1. Re4S2SeTe5 (P3m1, #156): LDA V/N 21 Å^3/atom
2. NiIn3 (P6_3/mmc, #194): r²SCAN (remark: doubtful: it includes the strain energy of another functional's geometry) heat of formation 0.1 eV per atom
3. HfTi6C2N5 (R3m, #160), biaxial ε∥ = -1.2%, (0001) plane: PBEsol out-of-plane strain normal to (0001) 0.812 %
4. In2GaAlO6 (P-6m2): PBE+D3(BJ) average electron effective mass 0.22 m_e
5. VSe (P63/mmc), on the lattice of NiSe: PBEsol magnetic moment 0.6 μB per atom
6. SiO2 (P213): PBE (remark: without LO-TO splitting) highest optical phonon frequency at Γ 1205 cm-1; vs experiment: SiO2 (rutile (stishovite), P42/mnm): highest zone-centre phonon 967 cm⁻¹ (Raman scattering)
7. rock-salt PbTe (Fm-3m, #225), biaxial ε∥ = +2.4%, (111) plane: HSE06 calculated lowest direct bandgap 0.978 eV; vs experiment: unstrained PbTe (rocksalt, Fm-3m): smallest direct gap 0.32 eV (300 K, direct)
8. SmSbTe (P4/nmm), +2% biaxial strain in the (110) plane: PBE lattice parameter along the a axis 4.420 angstrom, c 9.626 angstrom, volumetric mass density 7.061 g/cm^3, mean nearest-neighbor separation 3.144 angstrom, minimum first-shell coordination distance d_min of Sm 3.174 angstrom, maximum first-shell Sm–neighbour separation r_max 3.531 angstrom
9. HfZr2SiO8 (Amm2, #38): r²SCAN calculated E_gap 4.1 eV
10. SnPb2SeTe2 (P-3m1, #164), +1.2% [11-20] uniaxial strain: r²SCAN lattice parameter along the a axis 4.505 angstrom, c 10.96 angstrom, volumetric mass density 7.422 g/cm^3, mean nearest-neighbor separation 3.143 angstrom, minimum first-shell coordination distance d_min of Pb 3.106 angstrom, maximum first-shell Pb–neighbour separation r_max 3.260 angstrom
11. Al3NPAs (P3m1, #156), under uniaxial strain of +2.4% in the [0001] direction, other dimensions fixed: HSE06 calculated E_gap 0.0 eV
12. Ba4InNbO8 (C2/m, #12), 12 GPa: HSE06@PBE calculated lowest direct bandgap 4.649 eV
13. TaN (P6_3/mmc, #194), biaxial ε∥ = -1%, (11-20) plane: RPBE DOS within ~0.2 eV of EF 0.164 states/eV per atom, mean magnitude of the group velocity on the Fermi surface 4.244 10⁵ m/s
14. LaTe2I2, atomically thin sheet: r²SCAN (remark: doubtful) average electron effective mass 2.27 m_e
15. Sb2S3 (R-3m, #166), -1.5% (0001) biaxial strain, out-of-plane dimension fixed: r2SCAN0+D4 (remark: doubtful: it includes the strain energy of another functional's geometry) elastic strain energy 6.244 meV per atom
16. C (Fmmm, #69), [010]–[001] shear strain: +1.5%: rVV10 mean nearest-neighbor separation 1.426 angstrom, minimum first-shell coordination distance d_min of C 1.426 angstrom, maximum first-shell C–neighbour separation r_max 1.426 angstrom